Calculated properties

We ran DFT-PBEsol on GaIO6Ra (P312) and found that its static dielectric constant κ is 10.3.

We ran vdW-DF-C09 on Al2La2SSe3 (Pm) (remark: doubtful: it includes the strain energy of another functional's geometry) and found that its enthalpy of mixing ΔH_mix from the P21/m end members LaAlSe2 and LaAlS2 is 12.26 meV per atom.

We ran N12 on Cu2HgSiS4 (Pc) and found that its volume per atom is 18.9 Å³/atom.

When ordered HgSe0.5Te0.5 (P3m1) is calculated with DFT-PBEsol, the frequency of the lowest Γ-point optical mode (negative values denote imaginary frequencies) is 16.82 cm⁻¹.

When half-Heusler TiPtGe (F-43m) (at 15 GPa) is calculated with DFT-HSE06, the computed smallest direct gap is 2.788 eV.

We ran DFT-PBEsol on AgBiOSe (P4/nmm) ((110) plane strained biaxially by -1.5%) and found that its volume per atom is 18.1 Å³/atom.

We ran r2SCAN+D3(BJ)-ATM on CdMg2O5Zn2 (Cm) and found that its average high-frequency dielectric constant is 3.872 and its zero-frequency electronic refractive index (directional average) is 1.968.

When Ge3Si2Sn (P3m1) ((0001) plane strained biaxially by -0.5%) is calculated with PET-OMat-S (machine-learned potential), the E(ε) − E(0) is 0.531 meV per atom and the mean biaxial stress (tension positive) is -0.697 GPa.

We ran DFT-r2SCAN on Cu2PtRh (Fm-3m) and found that its density of states N(E) averaged over approximately E_F ± 0.2 eV is 1.129 states/eV per atom, its average Fermi velocity is 2.619 10⁵ m/s, its spin polarisation near the Fermi level is -72.76 % and its highest spin moment of any atom is 0.886 μB.

When Ti2GeSi (Amm2) is calculated with DFT-r2SCAN, the electron-phonon interaction constant lambda is 0.173 and the average distance an electron travels between collisions at room temperature is 11.67 nm.

When TaRuP (F-43m) is calculated with SCAN+rVV10, the directional harmonic mean hole mass ⟨1/m_h*⟩⁻¹ is 0.601 m0.

We ran DFT-PBEsol on AgBa2P (R-3m) and found that its CBM effective mass is 0.28 m0.

We ran DFT (LDA) on I4NaRb2Tl (P2/m) and found that its directional harmonic mean hole mass ⟨1/m_h*⟩⁻¹ is 0.935 m0, its Hill-averaged shear modulus G_H is 7.30 GPa, its Hill-averaged Young's modulus is 19.26 GPa, its Poisson's ratio (Voigt–Reuss–Hill average) is 0.319 and its polycrystalline P-wave velocity is 2.409 km/s.

When RuW (P4/nmm) is calculated with DFT-r2SCAN, the volume per atom is 14.8 Å³/atom.

We ran SCAN+rVV10 on CoMg2O6Sr3 (C2) (remark: doubtful: it includes the strain energy of another functional's geometry) and found that its E_form is -2.69 eV per atom.

We ran DFT-PBEsol on O3W (P21/c) ([001]–[010] shear strain: +3.6%) and found that its frequency of the lowest Γ-point optical mode (negative values denote imaginary frequencies) is 44.45 cm⁻¹.

We ran DFT-HSE06 on zircon-type HfO4Si ((110) plane strained biaxially by +2%) and found that its frequency of the lowest Γ-point optical mode (negative values denote imaginary frequencies) is 140.6 cm⁻¹.

We ran DFT-r2SCAN on Cu2Ir3La (P6/mmm) and found that its computed energy gap is 0.00 eV.

When kotulskite (PdTe) (P63/mmc) is calculated with CHGNet 0.3.0 (machine-learned potential), the volume per atom is 22.0 Å³/atom. As measured, it has a volume of 21.17 Å³/atom (diffraction).

We ran PET-OMAD-S (machine-learned potential) on TeZn (P63mc) and found that its volume per atom is 28.0 Å³/atom. In experiments on TeZn (F-43m), the volume is 28.22 Å³/atom (diffraction).

When AlGaIn3P5 (R3m) (lattice parameters set to In3GaAlAs5 values) is calculated with DFT-PBEsol, the frequency of the lowest Γ-point optical mode (negative values denote imaginary frequencies) is 43.35 cm⁻¹.

We ran DFT-PBEsol on Cu3La2Pt (Pmm2) and found that its density of states N(E) averaged over approximately E_F ± 0.4 eV is 0.626 states/eV per atom.

When BaCsH6Ir (F-43m) is calculated with r2SCAN+SOC, the E_form is -0.58 eV per atom.

When HfN2OZr (I4mm) ([110] axis strained uniaxially by +0.5%) is calculated with DFT-r2SCAN, the volume per atom is 17.5 Å³/atom.

We ran HISS on Cd4S5Te2Zn3 (R3m) ((0001) plane strained biaxially by +1%) and found that its computed smallest direct gap is 0.908 eV, its E(ε) − E(0) is 1.551 meV per atom and its mean biaxial stress (tension positive) is 0.992 GPa.

When ordered Ge0.5Sn0.5 (P-6m2) is calculated with DFT-r2SCAN, the density of states N(E) averaged over approximately E_F ± 0.2 eV is 0.025 states/eV per atom.

When GaMg7 (Fm-3m) is calculated with r2SCAN+D3(BJ)+SOC, the volume per atom is 21.0 Å³/atom.

We ran GW (G0W0 from r2SCAN) on BaNiO4Sr2 (C2/c) and found that its computed energy gap is 2.82 eV.

We ran HSE12s+SOC on AlPd2Sr (Pmmn) and found that its computed energy gap is 0.00 eV.

When AuBaIn5 (P4/mmm) is calculated with AM05, the E_form is -0.28 eV per atom.

When Y2InCu3O6 (C2/m) (at 8 GPa) is calculated with DFT-r2SCAN, the volume per atom is 14.0 Å³/atom.

When AlPt2Sc (P63/mmc) is calculated with PET-OMat-S (machine-learned potential), the frequency of the lowest Γ-point optical mode (negative values denote imaginary frequencies) is 59.60 cm⁻¹.